First-principles data

| formula | symmetry | system | theory | net magnetization [μ_B/atom] | experimental value |
|---|---|---|---|---|---|
| CoNi2Ga | P4/mmm | -3% biaxial strain in the (001) plane | PBEsol | 0.42 | - |
| MnMoAs$_2$ | Pmn2$_1$ | collinear uudd ordering | HSE06 | 0.00 | - |
| MnCu4Hg5 | P4/mmm | +2.4% biaxial strain in the (001) plane | r²SCAN | 0.42 | - |
| MnGeO$_3$ ilmenite | - | -1.5% equibiaxial strain in (0001), other strain components zero | PBEsol+U | 0.00 | - |
| Heusler FeCo$_2$Ge | Fm$\bar{3}$m | -3% equibiaxial strain in (110) | PBEsol+SOC | 1.31 | unstrained FeCo2Ge (full-Heusler, Fm-3m): saturation moment per atom 1.385 μB |
| Ti$_2$VS$_2$Se$_4$ | P3m1 | - | r2SCAN+D3(BJ) | 0.12 | - |
| Mn$_3$Si | Pm$\bar{3}$n | - | HISS | 3.12 | - |
| Sc$_2$Co$_3$Fe | P6$_3$/mmc | - | HSE06 | 0.98 | - |